Simulation summary

Crystal  Symmetry  Case  Theory  Remark  Result  lab value
Li₂BeSnS₄  I4̄  in the Li₂BeSnSe₄ lattice  r²SCAN  -  theoretical minimum direct energy gap 2.749 eV  -
BeZn₃S₄  P4̄3m  -  evGW0@PBEsol  -  theoretical minimum direct energy gap 4.148 eV  -
ordered CsLaZn₀.₅Cd₀.₅Se₃  Amm2  in the Cs₂La₂ZnCdTe₆ lattice  ωB97X  -  theoretical minimum direct energy gap 7.202 eV  -
half-Heusler ZrIrSb  -  in the ZrIrBi lattice  HSE12  -  theoretical minimum direct energy gap 2.154 eV  unstrained ZrIrSb (F-43m): smallest direct gap = 1.9 eV (powder, diffuse reflectance)
Mg2Cd2Zn2Se5S  C2  -  DD-r2SCANH  -  theoretical minimum direct energy gap 2.958 eV  -
InAl₂NP₂  Imm2  -1.5% (001) biaxial strain  PBE0-1/3  -  theoretical minimum direct energy gap 2.975 eV  -
wurtzite-kesterite copper zinc silicon sulfide  -  -1% uniaxial strain parallel to [100]  HSE06  -  theoretical minimum direct energy gap 3.093 eV; strain energy 0.808 meV atom⁻¹; σ_uniaxial (tensile > 0) -1.408 GPa  unstrained Cu2ZnSiS4 (wurtz-stannite, Pmn21): smallest direct gap = 3.39 eV (single crystal, E perpendicular to c, extrapolated to 0 K, piezoreflectance)
AgNCO  Cmcm  -  HSE06+D3  doubtful: it relaxed to a cell whose proportions differ from the given one's by over 8%  theoretical minimum direct energy gap 3.763 eV  -
Ga2TeS  P-3m1  +6.75% shear strain between [1-100] and [0001]  HSE06+D3  -  theoretical minimum direct energy gap 1.490 eV; strain energy 1.614 meV atom⁻¹; shear stress τ 0.059 GPa  -
WAlO₄  C2/m  under +3% shear between [100] and [010]  HSE06  -  theoretical minimum direct energy gap 2.394 eV; strain energy 4.320 meV atom⁻¹; shear stress τ 4.665 GPa  -
wurtzite MgSe  P63mc  +2.4% biaxial strain in the (10-10) plane  HSE06  -  theoretical minimum direct energy gap 3.454 eV  unstrained MgSe (zinc blende, F-43m): band gap = 4.05 eV (300 K)
Be2ZnSe3  Cc  +3.6% biaxial strain in the (001) plane, other dimensions held  DD-r2SCANH  -  theoretical minimum direct energy gap 4.057 eV  -
wurtzite InP  P63mc  -2.4% biaxial strain in the (11-20) plane  DSH  -  theoretical minimum direct energy gap 1.571 eV  InP (P63mc): band gap = 1.42 eV (nanostructure, 300 K, photoluminescence)
AgCuAl2O4  P-6m2  -0.5% biaxial strain in the (0001) plane  r2SCAN0  -  theoretical minimum direct energy gap 4.365 eV  -
Zr₂PtS₆  P3̄m1  +3% uniaxial strain parallel to [11̄00]  MN15  -  theoretical minimum direct energy gap 3.526 eV  -
KInCl3  R3  -  HSEsol  -  theoretical minimum direct energy gap 3.309 eV  -
ordered MgS₀.₂₅Se₀.₇₅  Pm3̄m  +1.6% strain along [110], no Poisson relaxation  optPBE-vdW  -  theoretical minimum direct energy gap 1.841 eV  -
Zn₃Be₃Se₅Te  P3m1  -  evGW@r2SCAN  -  theoretical minimum direct energy gap 3.491 eV  -
Rb₂SnZn₂Te₄  C2/m  -  r²SCAN  -  theoretical minimum direct energy gap 1.046 eV  -
SiO2  P21  -  HSE06  -  theoretical minimum direct energy gap 7.404 eV  SiO2 (P42/mnm): optical gap = 8.75 eV (single crystal, 290 K, optical absorption threshold)
ordered Mg₀.₅Hg₀.₅F₂  P4/mmm  -  HSE06  -  theoretical minimum direct energy gap 4.205 eV; median ħω of optical transitions 14.24 eV  -
BeCdZn₂Te₄  Cm  -  mBJ  -  theoretical minimum direct energy gap 2.356 eV  -
Mg₂Pb₃S₅  R3̄m  -1% uniaxial strain parallel to [11̄00]  SCAN+rVV10  -  theoretical minimum direct energy gap 1.243 eV  -
Rh2O3(II)-type indium oxide  -  -  HSE06  -  theoretical minimum direct energy gap 2.488 eV  In2O3 (cubic, Ia-3): band gap = 2.8 eV